PBE0@PBE run on HfLaNO2 (Pmma, #51) finished: calculated band gap E_g = 3.19 eV; vs experiment: HfLaNO2 (Pnma): band gap = 3.35 eV
DFT-HSE06 run on MoSeTe, freestanding sheet finished: calculated band gap E_g = 1.81 eV
DFT-PBE run on titanium orthosilicate (F-43m, #216) finished: calculated band gap E_g = 3.92 eV
HSE06@PBE run on tin(II) oxide (Pmn21, #31), +2.4% biaxial strain in the (010) plane, other dimensions held finished: calculated band gap E_g = 2.22 eV; vs experiment: unstrained SnO (P4/nmm): band gap = 0.7 eV
DFT-PBEsol run on CdZnSi2O6 (R3), +3% uniaxial strain along [1-100], other dimensions held finished: calculated band gap E_g = 2.81 eV
DFT-PBEsol run on CoCu2Al (P4mm) finished: calculated band gap E_g = 0.00 eV
DFT-PBEsol run on Al3O6Sc (R3, #146), -1.5% biaxial strain in the (0001) plane finished: calculated band gap E_g = 5.24 eV
HSE06@PBE run on Pb2ZrSnO6 (P4/mmm) finished: calculated band gap E_g = 3.57 eV
PBE0 run on 1T-SnSe2 (P-3m1), +2.4% biaxial strain in the (0001) plane, other dimensions held finished: calculated band gap E_g = 1.54 eV; vs experiment: SnSe2 (P-3m1): band gap = 1.0 eV (n-type)
HSE06@PBE run on Mo2S3Te (P3m1) finished: calculated band gap E_g = 0.84 eV
GW (G₀W₀@PBE) run on Cu2GaInO4 (P-3m1, #164) finished: calculated band gap E_g = 1.65 eV
PBE0 run on TiGaCl6 (R3) finished: calculated band gap E_g = 2.88 eV
DFT-r2SCAN run on Nb3Mo3Al2 (Pmm2), +1.6% uniaxial strain along [100], other dimensions held finished: calculated band gap E_g = 0.00 eV
GW (G₀W₀@PBE) run on AlInP2 (P-4m2, #115), -3% uniaxial strain along [001] finished: calculated band gap E_g = 2.20 eV; vs experiment: Al0.5In0.5P (alloy, F-43m): smallest direct gap = 2.61 eV (film, 6e+17 carriers per cm³, p-type cladding layer in laser structure, photoreflectance)
HSE06@PBE run on MgO2Zn (P3m1, #156), P3m1 order with 33% unlike pairs finished: calculated band gap E_g = 3.26 eV; vs experiment: MgO2Zn (alloy, P63mc): band gap = 4.5 eV (film)
DFT-PBEsol run on Mg2SSe (R-3m, #166) finished: calculated band gap E_g = 1.94 eV